Simulation summary

Calculations on TcMg$_2$SrN$_4$ in Pmn2$_1$ with DFT (r2SCAN) yield a net magnetic moment μ of 0.00 μB/atom.
With DFT (r2SCAN), we obtain for PuPdBaS$_3$ in P2$_1$/m a net magnetic moment μ of 0.00 μB/atom.
With DFT (r2SCAN), we obtain for Cr$_8$Mn$_3$ZnS$_{16}$ in R3m a net magnetic moment μ of 0.68 μB/atom.
With r2SCAN+U, we obtain for Cu$_2$K$_4$Cs$_2$O$_5$ in C2 a net magnetic moment μ of 0.00 μB/atom.
Calculations on NbRb$_2$I$_4$Cl$_2$ in C2/m with r2SCAN+rVV10 yield a net magnetic moment μ of 0.00 μB/atom.
With r2SCAN+rVV10, we obtain for V$_2$PaK$_3$Se$_6$ in C2/m a net magnetic moment μ of 0.00 μB/atom.
With DFT (r2SCAN), we obtain for MnZr$_3$ in Cmcm a net magnetic moment μ of 0.00 μB/atom.
With DFT (r2SCAN), we obtain for Tl2TcF7 in C2/c a net magnetic moment μ of 0.00 μB/atom.
Calculations on GdSc3(BO3)4 in R32 with DFT (r2SCAN) yield a net magnetic moment μ of 0.35 μB/atom.
Calculations on TiUF$_7$ in P2$_1$ with r2SCAN+U yield a net magnetic moment μ of 0.33 μB/atom.
Calculations on GaPt$_6$V in P4/mmm with DFT (r2SCAN) yield a net magnetic moment μ of 0.00 μB/atom.
With DFT (r2SCAN), we obtain for Rb3KRu2O8 in P-3m1 a net magnetic moment μ of 0.00 μB/atom.
Calculations on Hf2TiRu in P4/mmm with DFT (r2SCAN) yield a net magnetic moment μ of 0.00 μB/atom.
Calculations on CoBaLi$_2$O$_4$ in I$\bar{4}$2m with r2SCAN+U yield a net magnetic moment μ of 0.62 μB/atom.
Calculations on MnCu$_2$O$_4$ in Fdd2 with r2SCAN+U yield a net magnetic moment μ of 0.00 μB/atom.
Calculations on Cu$_4$KCl$_7$ in Pmn2$_1$ with r2SCAN+U+rVV10 yield a net magnetic moment μ of 0.17 μB/atom.
With DFT (r2SCAN), we obtain for GaIrTi$_2$ in F$\bar{4}$3m a net magnetic moment μ of 0.50 μB/atom.
With DFT (r2SCAN), we obtain for CeFe4B4 in P42/n a net magnetic moment μ of 0.00 μB/atom.
Calculations on Al$_4$Ni$_{15}$Hf in P4/mmm with DFT (r2SCAN) yield a net magnetic moment μ of 0.17 μB/atom.
With r2SCAN+rVV10, we obtain for OsPb$_2$F$_8$ in P$\bar{1}$ a net magnetic moment μ of 0.00 μB/atom.
Calculations on GaInCo$_2$Fe$_2$Ti$_2$ in P$\bar{4}$m2 with DFT (r2SCAN) yield a net magnetic moment μ of 0.00 μB/atom.
With DFT (r2SCAN), we obtain for AlMnFe$_2$ in P4mm a net magnetic moment μ of 2.07 μB/atom. Measurements on AlMnFe2 (Fm-3m) find a saturation moment per atom of 0.33 μB (spontaneous magnetisation).
With DFT (r2SCAN), we obtain for Rh8Sn in I4/mmm a net magnetic moment μ of 0.22 μB/atom.
Calculations on MnNbF6 in P-1 with r2SCAN+U yield a net magnetic moment μ of 0.00 μB/atom.